Calculated properties

cubic LiNbIrTl in F$\bar{4}$3m, No. 216 | PET-OMat-S (machine-learned potential) | lowest zone-centre optic mode frequency (negative when imaginary) 142.0 cm-1
hexagonal ZrPdSn in P6$_{3}$/mmc, No. 194 | r²SCAN+rVV10 | atomic volume 19 Å3/atom [measured: ZrPdSn (F-43m): volume 21.05 Å³/atom (diffraction)]